Computed values

When ordered Sc0.5In0.5N (R-3m) is calculated with r²SCAN (remark: without LO-TO splitting), the highest Γ-point phonon frequency is 600 cm⁻¹.
Experimentally, unstrained Cu2O (cuprite, Pn-3m) has a highest zone-centre phonon of 605 cm⁻¹ (single crystal, infrared reflectance with Kramers-Kronig transformation). When cuprite cuprous oxide (+4.5% (001) biaxial strain) is calculated with PBE (remark: without LO-TO splitting), the highest Γ-point phonon frequency is 604 cm⁻¹.
When ordered ZnS0.25Se0.5Te0.25 (Pm) is calculated with Stillinger-Weber (force field) (remark: without LO-TO splitting), the highest Γ-point phonon frequency is 415 cm⁻¹.
When ordered Mg0.5Zn0.5SiO3 (R3) is calculated with rigid-ion Morse (force field) (remark: without LO-TO splitting), the highest Γ-point phonon frequency is 920 cm⁻¹.
We ran PW91 on a free-standing 2D crystal of AlHO2 (remark: doubtful; without LO-TO splitting) and found that its highest Γ-point phonon frequency is 1379 cm⁻¹.
Measurements on unstrained NaHF2 (R-3m) find a highest zone-centre phonon of 1500 cm⁻¹ (A2u, HF2 asymmetric stretch, broad band, vibrational and neutron spectroscopy). When sodium bifluoride (R-3m) (under uniaxial strain of -3.6% in the [0001] direction) is calculated with optB86b-vdW (remark: without LO-TO splitting), the highest Γ-point phonon frequency is 1624 cm⁻¹.
When LaAuO2 (R-3m) (at 10 GPa) is calculated with r²SCAN (remark: without LO-TO splitting), the highest Γ-point phonon frequency is 697 cm⁻¹.
When ZnHgSeTe (P3m1) is calculated with SevenNet-0 (machine-learned potential) (remark: without LO-TO splitting), the highest Γ-point phonon frequency is 175 cm⁻¹.
When SbB7N8 (Cmm2) is calculated with GFN1-xTB (tight binding) (remark: without LO-TO splitting), the highest Γ-point phonon frequency is 1478 cm⁻¹.
We ran SevenNet-0 (machine-learned potential) on MgZnNF (P3m1) (remark: without LO-TO splitting) and found that its highest Γ-point phonon frequency is 651 cm⁻¹.
We ran PBE on CsLiH4SO5 (Cm) (+1.5% (001) biaxial strain) (remark: without LO-TO splitting) and found that its highest Γ-point phonon frequency is 3287 cm⁻¹.
We ran Stillinger-Weber (force field) on Hg2ZnS2Se (P3m1) (under uniaxial strain of -1% in the [1-100] direction) (remark: without LO-TO splitting) and found that its highest Γ-point phonon frequency is 423 cm⁻¹.
We ran PBEsol on RhCoAl2 (P4/mmm) (remark: without LO-TO splitting) and found that its highest Γ-point phonon frequency is 429 cm⁻¹.
We ran PBE on BiCuSeO (P4/nmm) (external pressure of 4 GPa) (remark: without LO-TO splitting) and found that its highest Γ-point phonon frequency is 419 cm⁻¹.
When Ti4TeO3 (P-6m2) is calculated with SevenNet-0 (machine-learned potential) (remark: without LO-TO splitting), the highest Γ-point phonon frequency is 354 cm⁻¹.
We ran PET-OMat-S (machine-learned potential) on Ti3Mn3InAs (Amm2) (remark: without LO-TO splitting) and found that its highest Γ-point phonon frequency is 287 cm⁻¹.
We ran PET-OMAD-S (machine-learned potential) on a free-standing 2D crystal of SnPtSe4 (strained +0.5% along both in-plane axes) (remark: without LO-TO splitting) and found that its highest Γ-point phonon frequency is 230 cm⁻¹.
We ran MACE-MPA-0 (machine-learned potential) on rock salt zirconium nitride (remark: without LO-TO splitting) and found that its highest Γ-point phonon frequency is 413 cm⁻¹.
We ran PET-MAD-S 1.6 (machine-learned potential) on Ge2Si (C2/m) (-0.5% (001) biaxial strain) (remark: without LO-TO splitting) and found that its highest Γ-point phonon frequency is 462 cm⁻¹.
We ran MACE-MPA-0 (machine-learned potential) on AuPb4 (Ccce) (remark: without LO-TO splitting) and found that its highest Γ-point phonon frequency is 95 cm⁻¹.
We ran r²SCAN on LuTaO4 (P2/c) (remark: without LO-TO splitting) and found that its highest Γ-point phonon frequency is 821 cm⁻¹.
When zinc metasilicate (C2/m) is calculated with r²SCAN (remark: without LO-TO splitting), the highest Γ-point phonon frequency is 927 cm⁻¹.
When Rb3Sb2Cl9 (P321) is calculated with LDA (remark: without LO-TO splitting), the highest Γ-point phonon frequency is 310 cm⁻¹.
As measured, unstrained Se (trigonal, P3121) has a highest zone-centre phonon of 233 cm⁻¹ (vibrational spectroscopy). When selenium (P3121) (+1.5% (0001) biaxial strain) is calculated with PET-OMat-S+D3(BJ) (machine-learned potential) (remark: without LO-TO splitting), the highest Γ-point phonon frequency is 210 cm⁻¹.